Computed values

DFT-HSE06 predicts that AsO2 (Pnma, orthorhombic) has a theoretical bandgap energy of 5.5 eV.
DFT-HSE06 gives CaB2O4-I a theoretical bandgap energy of 7.0 eV.
DFT-HSE06 gives CuCrS2 (P6_3mc, hexagonal) a theoretical bandgap energy of 1.6 eV. Measurements on CuCrS2 (R3m) find a band gap of 0.83 eV (nanostructure, UV-vis-NIR absorption).
DFT-HSE06 predicts that Y4Si3H4Br4F10 (P-1, triclinic) has a theoretical bandgap energy of 3.2 eV.
evGW0 gives Mg2PbAs2 (P-3m1) a theoretical bandgap energy of 1.1 eV.
DFT-HSE06 gives LiHf2Co2CuSn2 (R3m, rhombohedral) a theoretical bandgap energy of 0.8 eV.
DFT-r2SCAN predicts that CoBe4Al (F-43m) has a theoretical bandgap energy of 0.6 eV.
DD-r²SCANH with spin-orbit coupling gives LiYMgWN4 (P21/c) a theoretical bandgap energy of 4.3 eV.